{"compound": "tetragonal europium(III) arsenate", "space_group": "I4_1/amd, #141", "method": "PET-OMat, harmonic (on a structure that the potential relaxed and DFT didn't)", "minimum optical mode frequency at Γ from a machine-learning force field (MLFF, imaginary modes negative) [cm-1]": 95, "highest zone-centre mode wavenumber from an ML force field neglecting LO/TO splitting [cm-1]": 800, "minimum phonon frequency over cell-doubling q-points with a machine-learned interatomic potential (negative values denote imaginary frequencies) [cm-1]": 47, "imaginary soft-mode frequency from an ML potential (most negative value, 0 if none) [cm-1]": 0, "maximum phonon frequency (machine-learning potential) [cm-1]": 808, "first moment of the normalised phonon DOS from a machine-learned potential [cm-1]": 336, "observed": "highest zone-centre phonon = 880.5 cm⁻¹ (1.5 K, Raman scattering)"}
{"compound": "rhombohedral LaAcFe2O6", "space_group": "R-3, #148", "method": "PET-OMat, harmonic, on a structure that the potential relaxed and DFT didn't", "minimum optical mode frequency at Γ from a machine-learning force field (MLFF, imaginary modes negative) [cm-1]": -42, "highest zone-centre mode wavenumber from an ML force field neglecting LO/TO splitting [cm-1]": 672, "minimum phonon frequency over cell-doubling q-points with a machine-learned interatomic potential (negative values denote imaginary frequencies) [cm-1]": 19, "imaginary soft-mode frequency from an ML potential (most negative value, 0 if none) [cm-1]": -42, "maximum phonon frequency (machine-learning potential) [cm-1]": 674}
{"compound": "triclinic V7O15", "space_group": "P1, #1", "method": "a learned potential, harmonic, on a structure that the potential relaxed and DFT didn't", "minimum optical mode frequency at Γ from a machine-learning force field (MLFF, imaginary modes negative) [cm-1]": 53, "highest zone-centre mode wavenumber from an ML force field neglecting LO/TO splitting [cm-1]": 1054, "minimum phonon frequency over cell-doubling q-points with a machine-learned interatomic potential (negative values denote imaginary frequencies) [cm-1]": 42, "imaginary soft-mode frequency from an ML potential (most negative value, 0 if none) [cm-1]": 0, "maximum phonon frequency (machine-learning potential) [cm-1]": 1061, "first moment of the normalised phonon DOS from a machine-learned potential [cm-1]": 408}
{"compound": "monoclinic Mg3B5H21", "space_group": "Cc, #9", "method": "a learned potential, harmonic, on a structure that the potential relaxed and DFT didn't", "minimum optical mode frequency at Γ from a machine-learning force field (MLFF, imaginary modes negative) [cm-1]": 41, "highest zone-centre mode wavenumber from an ML force field neglecting LO/TO splitting [cm-1]": 2530, "minimum phonon frequency over cell-doubling q-points with a machine-learned interatomic potential (negative values denote imaginary frequencies) [cm-1]": 26, "maximum phonon frequency (machine-learning potential) [cm-1]": 2534, "first moment of the normalised phonon DOS from a machine-learned potential [cm-1]": 1090, "ω_upper/ω_lower of the lowest phonon gap (MLIP, 1 if none)": 1.08}
{"compound": "K2NiF4-type Sr2ZrO4", "method": "a learned potential, harmonic, on a structure that the potential relaxed and DFT didn't", "minimum optical mode frequency at Γ from a machine-learning force field (MLFF, imaginary modes negative) [cm-1]": 48, "highest zone-centre mode wavenumber from an ML force field neglecting LO/TO splitting [cm-1]": 619, "minimum phonon frequency over cell-doubling q-points with a machine-learned interatomic potential (negative values denote imaginary frequencies) [cm-1]": -127, "imaginary soft-mode frequency from an ML potential (most negative value, 0 if none) [cm-1]": -127, "maximum phonon frequency (machine-learning potential) [cm-1]": 869}
{"compound": "tetragonal LiCd2AlS4", "space_group": "I-4, #82", "method": "a learned potential, harmonic, on a structure that the potential relaxed and DFT didn't", "minimum optical mode frequency at Γ from a machine-learning force field (MLFF, imaginary modes negative) [cm-1]": 68, "highest zone-centre mode wavenumber from an ML force field neglecting LO/TO splitting [cm-1]": 452, "minimum phonon frequency over cell-doubling q-points with a machine-learned interatomic potential (negative values denote imaginary frequencies) [cm-1]": 48, "imaginary soft-mode frequency from an ML potential (most negative value, 0 if none) [cm-1]": 0, "maximum phonon frequency (machine-learning potential) [cm-1]": 490, "first moment of the normalised phonon DOS from a machine-learned potential [cm-1]": 243}
{"compound": "monoclinic TaNF", "space_group": "C2/m, #12", "method": "PET-OMat, harmonic, on a structure that the potential relaxed and DFT didn't", "minimum optical mode frequency at Γ from a machine-learning force field (MLFF, imaginary modes negative) [cm-1]": 17, "highest zone-centre mode wavenumber from an ML force field neglecting LO/TO splitting [cm-1]": 735, "minimum phonon frequency over cell-doubling q-points with a machine-learned interatomic potential (negative values denote imaginary frequencies) [cm-1]": -26, "imaginary soft-mode frequency from an ML potential (most negative value, 0 if none) [cm-1]": -26, "maximum phonon frequency (machine-learning potential) [cm-1]": 737}
{"compound": "triclinic TlVI4", "space_group": "P-1, #2", "method": "a learned potential, harmonic, on a structure that the potential relaxed and DFT didn't", "minimum optical mode frequency at Γ from a machine-learning force field (MLFF, imaginary modes negative) [cm-1]": 27, "highest zone-centre mode wavenumber from an ML force field neglecting LO/TO splitting [cm-1]": 232, "minimum phonon frequency over cell-doubling q-points with a machine-learned interatomic potential (negative values denote imaginary frequencies) [cm-1]": 10, "imaginary soft-mode frequency from an ML potential (most negative value, 0 if none) [cm-1]": 0, "maximum phonon frequency (machine-learning potential) [cm-1]": 252, "first moment of the normalised phonon DOS from a machine-learned potential [cm-1]": 90}
{"compound": "SrFe2O4", "space_group": "Cmc21", "method": "a learned potential, harmonic, on a structure that the potential relaxed and DFT didn't", "minimum optical mode frequency at Γ from a machine-learning force field (MLFF, imaginary modes negative) [cm-1]": 52, "highest zone-centre mode wavenumber from an ML force field neglecting LO/TO splitting [cm-1]": 785, "minimum phonon frequency over cell-doubling q-points with a machine-learned interatomic potential (negative values denote imaginary frequencies) [cm-1]": 41, "imaginary soft-mode frequency from an ML potential (most negative value, 0 if none) [cm-1]": 0, "maximum phonon frequency (machine-learning potential) [cm-1]": 800, "first moment of the normalised phonon DOS from a machine-learned potential [cm-1]": 329}
{"compound": "Yb2VO4", "space_group": "P42/ncm", "method": "a learned potential, harmonic, on a structure that the potential relaxed and DFT didn't", "minimum optical mode frequency at Γ from a machine-learning force field (MLFF, imaginary modes negative) [cm-1]": 44, "highest zone-centre mode wavenumber from an ML force field neglecting LO/TO splitting [cm-1]": 715, "minimum phonon frequency over cell-doubling q-points with a machine-learned interatomic potential (negative values denote imaginary frequencies) [cm-1]": 29, "imaginary soft-mode frequency from an ML potential (most negative value, 0 if none) [cm-1]": 0, "maximum phonon frequency (machine-learning potential) [cm-1]": 716, "first moment of the normalised phonon DOS from a machine-learned potential [cm-1]": 300}
{"compound": "rhombohedral RbYS2", "space_group": "R3m, #160", "method": "a learned potential, harmonic, on a structure that the potential relaxed and DFT didn't", "minimum optical mode frequency at Γ from a machine-learning force field (MLFF, imaginary modes negative) [cm-1]": 77, "highest zone-centre mode wavenumber from an ML force field neglecting LO/TO splitting [cm-1]": 281, "minimum phonon frequency over cell-doubling q-points with a machine-learned interatomic potential (negative values denote imaginary frequencies) [cm-1]": 43, "imaginary soft-mode frequency from an ML potential (most negative value, 0 if none) [cm-1]": 0, "maximum phonon frequency (machine-learning potential) [cm-1]": 329, "first moment of the normalised phonon DOS from a machine-learned potential [cm-1]": 171}
{"compound": "orthorhombic NaBa3Nd2Zn12", "space_group": "Imm2, #44", "method": "a learned potential, harmonic, on a structure that the potential relaxed and DFT didn't", "minimum optical mode frequency at Γ from a machine-learning force field (MLFF, imaginary modes negative) [cm-1]": 36, "highest zone-centre mode wavenumber from an ML force field neglecting LO/TO splitting [cm-1]": 175, "minimum phonon frequency over cell-doubling q-points with a machine-learned interatomic potential (negative values denote imaginary frequencies) [cm-1]": 19, "imaginary soft-mode frequency from an ML potential (most negative value, 0 if none) [cm-1]": 0, "maximum phonon frequency (machine-learning potential) [cm-1]": 176, "first moment of the normalised phonon DOS from a machine-learned potential [cm-1]": 104}
{"compound": "monoclinic BeGaReO6", "space_group": "P2_1, #4", "method": "a learned potential, harmonic, on a structure that the potential relaxed and DFT didn't", "minimum optical mode frequency at Γ from a machine-learning force field (MLFF, imaginary modes negative) [cm-1]": 45, "highest zone-centre mode wavenumber from an ML force field neglecting LO/TO splitting [cm-1]": 1017, "minimum phonon frequency over cell-doubling q-points with a machine-learned interatomic potential (negative values denote imaginary frequencies) [cm-1]": 25, "imaginary soft-mode frequency from an ML potential (most negative value, 0 if none) [cm-1]": 0, "maximum phonon frequency (machine-learning potential) [cm-1]": 1022, "first moment of the normalised phonon DOS from a machine-learned potential [cm-1]": 450}
{"compound": "monoclinic Ba2VO3F3", "space_group": "Cm, #8", "method": "PET-MAD, harmonic (on a structure that the potential relaxed and DFT didn't)", "minimum optical mode frequency at Γ from a machine-learning force field (MLFF, imaginary modes negative) [cm-1]": 84, "highest zone-centre mode wavenumber from an ML force field neglecting LO/TO splitting [cm-1]": 884, "minimum phonon frequency over cell-doubling q-points with a machine-learned interatomic potential (negative values denote imaginary frequencies) [cm-1]": 25, "imaginary soft-mode frequency from an ML potential (most negative value, 0 if none) [cm-1]": 0, "maximum phonon frequency (machine-learning potential) [cm-1]": 935, "first moment of the normalised phonon DOS from a machine-learned potential [cm-1]": 288}
{"compound": "orthorhombic MnFe3B", "space_group": "Cmcm, #63", "method": "a learned potential, harmonic, on a structure that the potential relaxed and DFT didn't", "minimum optical mode frequency at Γ from a machine-learning force field (MLFF, imaginary modes negative) [cm-1]": 137, "highest zone-centre mode wavenumber from an ML force field neglecting LO/TO splitting [cm-1]": 569, "minimum phonon frequency over cell-doubling q-points with a machine-learned interatomic potential (negative values denote imaginary frequencies) [cm-1]": 79, "imaginary soft-mode frequency from an ML potential (most negative value, 0 if none) [cm-1]": 0, "maximum phonon frequency (machine-learning potential) [cm-1]": 597, "first moment of the normalised phonon DOS from a machine-learned potential [cm-1]": 282}
{"compound": "YCo3Zn2", "space_group": "P6/mmm", "method": "PET-OMat, harmonic, on a structure that the potential relaxed and DFT didn't", "minimum optical mode frequency at Γ from a machine-learning force field (MLFF, imaginary modes negative) [cm-1]": 29, "highest zone-centre mode wavenumber from an ML force field neglecting LO/TO splitting [cm-1]": 295, "minimum phonon frequency over cell-doubling q-points with a machine-learned interatomic potential (negative values denote imaginary frequencies) [cm-1]": 31, "imaginary soft-mode frequency from an ML potential (most negative value, 0 if none) [cm-1]": 0, "maximum phonon frequency (machine-learning potential) [cm-1]": 301, "first moment of the normalised phonon DOS from a machine-learned potential [cm-1]": 163}
{"compound": "orthorhombic LiMgFeF6", "space_group": "Cmmm, #65", "method": "PET-OMat, harmonic, on a structure that the potential relaxed and DFT didn't", "minimum optical mode frequency at Γ from a machine-learning force field (MLFF, imaginary modes negative) [cm-1]": 66, "highest zone-centre mode wavenumber from an ML force field neglecting LO/TO splitting [cm-1]": 579, "minimum phonon frequency over cell-doubling q-points with a machine-learned interatomic potential (negative values denote imaginary frequencies) [cm-1]": 51, "imaginary soft-mode frequency from an ML potential (most negative value, 0 if none) [cm-1]": 0, "maximum phonon frequency (machine-learning potential) [cm-1]": 586, "first moment of the normalised phonon DOS from a machine-learned potential [cm-1]": 291}
{"compound": "orthorhombic BaSb2O4", "space_group": "Pccn, #56", "method": "a learned potential, harmonic, on a structure that the potential relaxed and DFT didn't", "minimum optical mode frequency at Γ from a machine-learning force field (MLFF, imaginary modes negative) [cm-1]": 11, "highest zone-centre mode wavenumber from an ML force field neglecting LO/TO splitting [cm-1]": 650, "minimum phonon frequency over cell-doubling q-points with a machine-learned interatomic potential (negative values denote imaginary frequencies) [cm-1]": 23, "imaginary soft-mode frequency from an ML potential (most negative value, 0 if none) [cm-1]": 0, "maximum phonon frequency (machine-learning potential) [cm-1]": 663, "first moment of the normalised phonon DOS from a machine-learned potential [cm-1]": 277}
{"compound": "Co2O2(SO4)·3H2O", "space_group": "C2/c", "method": "a learned potential, harmonic, on a structure that the potential relaxed and DFT didn't", "minimum optical mode frequency at Γ from a machine-learning force field (MLFF, imaginary modes negative) [cm-1]": -72, "highest zone-centre mode wavenumber from an ML force field neglecting LO/TO splitting [cm-1]": 3769, "minimum phonon frequency over cell-doubling q-points with a machine-learned interatomic potential (negative values denote imaginary frequencies) [cm-1]": -65, "imaginary soft-mode frequency from an ML potential (most negative value, 0 if none) [cm-1]": -72, "maximum phonon frequency (machine-learning potential) [cm-1]": 3774}
{"compound": "tetragonal LuU2N3", "space_group": "I4/mmm, #139", "method": "PET-OMat, harmonic, on a structure that the potential relaxed and DFT didn't", "minimum optical mode frequency at Γ from a machine-learning force field (MLFF, imaginary modes negative) [cm-1]": 32, "highest zone-centre mode wavenumber from an ML force field neglecting LO/TO splitting [cm-1]": 504, "minimum phonon frequency over cell-doubling q-points with a machine-learned interatomic potential (negative values denote imaginary frequencies) [cm-1]": 15, "imaginary soft-mode frequency from an ML potential (most negative value, 0 if none) [cm-1]": 0, "maximum phonon frequency (machine-learning potential) [cm-1]": 517, "first moment of the normalised phonon DOS from a machine-learned potential [cm-1]": 261}
{"compound": "hexagonal LiTaNb2Se6", "space_group": "P6_322, #182", "method": "PET-MAD, harmonic (on a structure that the potential relaxed and DFT didn't)", "minimum optical mode frequency at Γ from a machine-learning force field (MLFF, imaginary modes negative) [cm-1]": 28, "highest zone-centre mode wavenumber from an ML force field neglecting LO/TO splitting [cm-1]": 301, "minimum phonon frequency over cell-doubling q-points with a machine-learned interatomic potential (negative values denote imaginary frequencies) [cm-1]": 19, "imaginary soft-mode frequency from an ML potential (most negative value, 0 if none) [cm-1]": 0, "maximum phonon frequency (machine-learning potential) [cm-1]": 301, "first moment of the normalised phonon DOS from a machine-learned potential [cm-1]": 166}
{"compound": "rhombohedral Sr3Ir2O9", "space_group": "R-3m, #166", "method": "PET-OMat, harmonic (on a structure that the potential relaxed and DFT didn't)", "minimum optical mode frequency at Γ from a machine-learning force field (MLFF, imaginary modes negative) [cm-1]": -133, "highest zone-centre mode wavenumber from an ML force field neglecting LO/TO splitting [cm-1]": 737, "minimum phonon frequency over cell-doubling q-points with a machine-learned interatomic potential (negative values denote imaginary frequencies) [cm-1]": -122, "imaginary soft-mode frequency from an ML potential (most negative value, 0 if none) [cm-1]": -133, "maximum phonon frequency (machine-learning potential) [cm-1]": 741}
{"compound": "orthorhombic Cs4CuCl5", "space_group": "Amm2, #38", "method": "PET-MAD, harmonic (on a structure that the potential relaxed and DFT didn't)", "minimum optical mode frequency at Γ from a machine-learning force field (MLFF, imaginary modes negative) [cm-1]": 6, "highest zone-centre mode wavenumber from an ML force field neglecting LO/TO splitting [cm-1]": 399, "minimum phonon frequency over cell-doubling q-points with a machine-learned interatomic potential (negative values denote imaginary frequencies) [cm-1]": -5, "maximum phonon frequency (machine-learning potential) [cm-1]": 400}
{"compound": "orthorhombic ordered Rb0.2K0.8Cl", "space_group": "Cmmm, #65", "method": "PET-MAD, harmonic, on a structure that the potential relaxed and DFT didn't", "minimum optical mode frequency at Γ from a machine-learning force field (MLFF, imaginary modes negative) [cm-1]": -24, "highest zone-centre mode wavenumber from an ML force field neglecting LO/TO splitting [cm-1]": 201, "minimum phonon frequency over cell-doubling q-points with a machine-learned interatomic potential (negative values denote imaginary frequencies) [cm-1]": -24, "imaginary soft-mode frequency from an ML potential (most negative value, 0 if none) [cm-1]": -24, "maximum phonon frequency (machine-learning potential) [cm-1]": 201}
{"compound": "hexagonal NaCu3Se2", "space_group": "P6_3mc, #186", "method": "a learned potential, harmonic, on a structure that the potential relaxed and DFT didn't", "minimum optical mode frequency at Γ from a machine-learning force field (MLFF, imaginary modes negative) [cm-1]": 13, "highest zone-centre mode wavenumber from an ML force field neglecting LO/TO splitting [cm-1]": 254, "minimum phonon frequency over cell-doubling q-points with a machine-learned interatomic potential (negative values denote imaginary frequencies) [cm-1]": -51, "imaginary soft-mode frequency from an ML potential (most negative value, 0 if none) [cm-1]": -51, "maximum phonon frequency (machine-learning potential) [cm-1]": 254}
{"compound": "orthorhombic ordered CsI0.8Br0.2", "space_group": "Immm, #71", "method": "a learned potential, harmonic, on a structure that the potential relaxed and DFT didn't", "minimum optical mode frequency at Γ from a machine-learning force field (MLFF, imaginary modes negative) [cm-1]": 13, "highest zone-centre mode wavenumber from an ML force field neglecting LO/TO splitting [cm-1]": 89, "minimum phonon frequency over cell-doubling q-points with a machine-learned interatomic potential (negative values denote imaginary frequencies) [cm-1]": -4, "maximum phonon frequency (machine-learning potential) [cm-1]": 100}
{"compound": "triclinic Ni5V2O8F4", "space_group": "P-1, #2", "system": "element: Ni", "method": "a learned potential, harmonic, on a structure that the potential relaxed and DFT didn't", "minimum optical mode frequency at Γ from a machine-learning force field (MLFF, imaginary modes negative) [cm-1]": 131, "highest zone-centre mode wavenumber from an ML force field neglecting LO/TO splitting [cm-1]": 850, "minimum phonon frequency over cell-doubling q-points with a machine-learned interatomic potential (negative values denote imaginary frequencies) [cm-1]": 54, "imaginary soft-mode frequency from an ML potential (most negative value, 0 if none) [cm-1]": 0, "maximum phonon frequency (machine-learning potential) [cm-1]": 897, "first moment of the normalised phonon DOS from a machine-learned potential [cm-1]": 367}
{"compound": "rhombohedral rubidium lead tribromide", "space_group": "R-3, #148", "method": "a learned potential, harmonic, on a structure that the potential relaxed and DFT didn't", "minimum optical mode frequency at Γ from a machine-learning force field (MLFF, imaginary modes negative) [cm-1]": 29, "highest zone-centre mode wavenumber from an ML force field neglecting LO/TO splitting [cm-1]": 131, "minimum phonon frequency over cell-doubling q-points with a machine-learned interatomic potential (negative values denote imaginary frequencies) [cm-1]": -10, "imaginary soft-mode frequency from an ML potential (most negative value, 0 if none) [cm-1]": -10, "maximum phonon frequency (machine-learning potential) [cm-1]": 150}
{"compound": "hexagonal LaZr2Zn6", "space_group": "P6/mmm, #191", "method": "PET-MAD, harmonic (on a structure that the potential relaxed and DFT didn't)", "minimum optical mode frequency at Γ from a machine-learning force field (MLFF, imaginary modes negative) [cm-1]": 70, "highest zone-centre mode wavenumber from an ML force field neglecting LO/TO splitting [cm-1]": 215, "minimum phonon frequency over cell-doubling q-points with a machine-learned interatomic potential (negative values denote imaginary frequencies) [cm-1]": -15, "imaginary soft-mode frequency from an ML potential (most negative value, 0 if none) [cm-1]": -15, "maximum phonon frequency (machine-learning potential) [cm-1]": 234}
{"compound": "monoclinic Rb2K7Cl11", "space_group": "P2/m, #10", "method": "PET-MAD, harmonic (on a structure that the potential relaxed and DFT didn't)", "minimum optical mode frequency at Γ from a machine-learning force field (MLFF, imaginary modes negative) [cm-1]": -27, "highest zone-centre mode wavenumber from an ML force field neglecting LO/TO splitting [cm-1]": 388, "minimum phonon frequency over cell-doubling q-points with a machine-learned interatomic potential (negative values denote imaginary frequencies) [cm-1]": -33, "imaginary soft-mode frequency from an ML potential (most negative value, 0 if none) [cm-1]": -33, "maximum phonon frequency (machine-learning potential) [cm-1]": 388}
{"compound": "monoclinic TcRhGeAs", "space_group": "P2_1/m, #11", "method": "PET-MAD, harmonic, on a structure that the potential relaxed and DFT didn't", "minimum optical mode frequency at Γ from a machine-learning force field (MLFF, imaginary modes negative) [cm-1]": 99, "highest zone-centre mode wavenumber from an ML force field neglecting LO/TO splitting [cm-1]": 285, "minimum phonon frequency over cell-doubling q-points with a machine-learned interatomic potential (negative values denote imaginary frequencies) [cm-1]": 66, "imaginary soft-mode frequency from an ML potential (most negative value, 0 if none) [cm-1]": 0, "maximum phonon frequency (machine-learning potential) [cm-1]": 290, "first moment of the normalised phonon DOS from a machine-learned potential [cm-1]": 176}
{"compound": "monoclinic H3P2O2Cl3", "space_group": "Cm, #8", "method": "PET-MAD, harmonic (on a structure that the potential relaxed and DFT didn't)", "minimum optical mode frequency at Γ from a machine-learning force field (MLFF, imaginary modes negative) [cm-1]": -23, "highest zone-centre mode wavenumber from an ML force field neglecting LO/TO splitting [cm-1]": 3230, "minimum phonon frequency over cell-doubling q-points with a machine-learned interatomic potential (negative values denote imaginary frequencies) [cm-1]": -25, "imaginary soft-mode frequency from an ML potential (most negative value, 0 if none) [cm-1]": -27, "maximum phonon frequency (machine-learning potential) [cm-1]": 3254}